DFT results

Compound  Space group  Case  Method  Remark  Mean atomic volume [Å3/atom]  measured
Hg1 S1 Te1 Zn1  Pmm2  +1.6% biaxial strain parallel to (001)  DFT-PBE  -  28  -
C6 Nb1 Ta5  P-6  -  DFT-PBE  -  12  -
Al3 O6 Sc1  R-3  -  DFT-PBEsol  -  9  -
GeReSe4  P3m1  at 0.5 GPa  rev-vdW-DF2  -  21  -
Cu1 S2  Pnnm  -  PBE+D3(BJ)  -  16  Cu1 S2 (P21): volume 15.50 Å³/atom (293 K, diffraction)
cubic BAs  F-43m  -  GFN1-xTB (tight binding)  -  13  volume 13.63 Å³/atom (diffraction)
ZrPtSi  F-43m  -  DFT-PBEsol  -  19  ZrPtSi (Pnma): volume 16.17 Å³/atom (295 K, diffraction)
Mn2 Pd1 Zn1  P4/mmm  -  PET-OMat-S (machine-learned potential)  not the ground state  15  -
Cr2Tl  I4/mmm  -  DFT-PBE  -  15  -
Fe2 Ho1 Sn2  I4/mmm  -  DFT-PBEsol  -  20  -
alpha-cristobalite SiO2  -  [001] axis strained uniaxially by -1%  Tersoff (force field)  -  15  unstrained SiO2 (P41212): volume 14.11 Å³/atom (10 K, diffraction)
As1 Ca3 Sb1  Pm-3m  -  PET-OMAD-S (machine-learned potential)  -  32  -
Hf1 Ir1 O8 Ru2  Pmmm  -  MACE-MPA-0 (machine-learned potential)  -  12  -
SnGeO4  I41md  -  DFT-PBE  -  11  -
InGaAl3P5  Imm2  +2.4% biaxial strain in the (010) plane  DFT-PBEsol  -  22  -
S1 Se1 Zr1  P3m1  -  PBE+D3(BJ)  -  23  -